With r2SCAN+D4, we obtain for Al2AsGa2P3 (Pm) a calculated E_g of 1.53 eV.
With HSE06@PBE, we obtain for B6N5P (Cm) a calculated E_g of 2.34 eV.
With DFT (LDA), we obtain for hP12-WB2 (P63/mmc) (-1.6% biaxial strain in the (10-10) plane) a calculated E_g of 0.00 eV. Experiment gives unstrained WB2 (P63/mmc) a band gap of 0 eV (metallic, no gap).
With GW (G₀W₀@PBEsol), we obtain for rock-salt BaO (Fm-3m) a calculated E_g of 3.37 eV. Experimentally, BaO (Fm-3m) has a band gap of 4.0 eV (rocksalt).
Calculations on cesium dichloroiodide (CsICl2) (R-3m) (under +3% shear between [0001] and [1-100]) with GW (G₀W₀@PBE) yield a calculated E_g of 4.42 eV.
With GFN1-xTB (tight binding), we obtain for SnC9Si6 (P3m1) a calculated E_g of 0.00 eV.
Calculations on AlGaSe4Zn (I-4) with DFT-HSE06 yield a calculated E_g of 3.00 eV.
Calculations on orthorhombic iron diselenide with HSE03 (remark: doubtful: the k-points may have missed a band edge, or a crossing of bands) yield a calculated E_g of 1.30 eV. Measurements on it find a band gap of 0.9 eV.
Calculations on Ga3InSe3Te (P3m1) (under biaxial strain of +1.5% in the (0001) plane, other dimensions fixed) with PBE0 yield a calculated E_g of 1.54 eV.
With HSEsol, we obtain for CuAu-I ordered InGaAs2 (P-4m2) a calculated E_g of 0.28 eV. In experiments on Ga0.5In0.5As (alloy), the band gap is 0.8 eV (polycrystal, 100 K, direct, n = 5e16 to 2.5e18 cm-3, photoconductivity).
With DFT-PBEsol, we obtain for AlCr4CuS8 (F-43m) (biaxially strained by -1% in the (111) plane) a calculated E_g of 0.00 eV.
Calculations on Ce2HfO6 (P-3m1) with optB88-vdW yield a calculated E_g of 1.67 eV.
Calculations on Cd3SeTe2 (P3m1) (ε_[1-100] = -0.5%, uniaxial) with DFT-PBE yield a calculated E_g of 0.23 eV.
With PBE+D4, we obtain for AuBr2ClCs (Cm) a calculated E_g of 0.31 eV.
Calculations on AlO3Sc (Pm-3m) with revPBE yield a calculated E_g of 1.44 eV.
Calculations on Pb2Si (Imm2) (at 4 GPa) with DFT (LDA) yield a calculated E_g of 0.00 eV.
With DFT-PBEsol, we obtain for Fe2Ag4GaSi (R-3m) a calculated E_g of 0.00 eV.
With HSE06@PBE, we obtain for a sheet of Ga2SeS (-0.5% biaxial strain in its plane) a calculated E_g of 3.21 eV.
Calculations on InSe4Ta (Cmmm) with r2SCAN+SOC yield a calculated E_g of 0.00 eV.
Calculations on coesite (silica) (under biaxial strain of +2.25% in the (001) plane, other dimensions fixed) with HSE06@PBE yield a calculated E_g of 7.41 eV. In experiments on unstrained SiO2 (amorphous), the band gap is 8.8 eV (photoconductivity threshold taken as the gap).
With DFT-HSE06, we obtain for ordered Zn1.5Cd1.5Sb2 (P-42m) (at 6 GPa) a calculated E_g of 0.00 eV.
With DFT-PBE, we obtain for OSnSr3 (Pm-3m) (at the lattice parameters of Ca3SnO) a calculated E_g of 0.00 eV.
Calculations on Ti2NbMoN4 (P3m1) (-0.5% uniaxial strain along [1-100]) with PW91 yield a calculated E_g of 0.00 eV.
Calculations on MoSeTe (P-6m2) (biaxially strained by +1% in the (0001) plane) with HSE06@PBE yield a calculated E_g of 0.98 eV.
Calculations on a 2D sheet of CdMoO6Te with PBE0@PBE yield a calculated E_g of 5.39 eV.
Calculations on HfSe4Sn (P-4m2) (at 1 GPa) with DFT-PBEsol yield a calculated E_g of 0.00 eV.
Calculations on GeO7Sc2Si (Cm) with DFT (LDA) yield a calculated E_g of 4.39 eV.
Calculations on CoNiAl (P3m1) (-2.25% biaxial strain in the (10-10) plane) with WC yield a calculated E_g of 0.00 eV.
Calculations on AlZr2 (I4/mcm) (biaxially strained by -1% in the (001) plane) with DFT-r2SCAN yield a calculated E_g of 0.00 eV. In experiments on unstrained AlZr2 (phase not stated), the band gap is 0 eV (metallic, no gap).
With PBE0, we obtain for ordered MoSe0.5Te1.5 (P3m1) a calculated E_g of 1.69 eV.
Calculations on monoclinic ClKO3 with rSCAN yield a calculated E_g of 6.03 eV. When it is measured, the band gap is 8.0 eV (reflection and photoemission yield spectra).
With PBE+D3(BJ), we obtain for aluminum antimonide (AlSb) (F-43m) (ε_[111] = -1%, uniaxial) (remark: doubtful: the k-points may have missed a band edge, or a crossing of bands) a calculated E_g of 1.19 eV. In the lab, unstrained AlSb (F-43m) shows a band gap of 1.6 eV.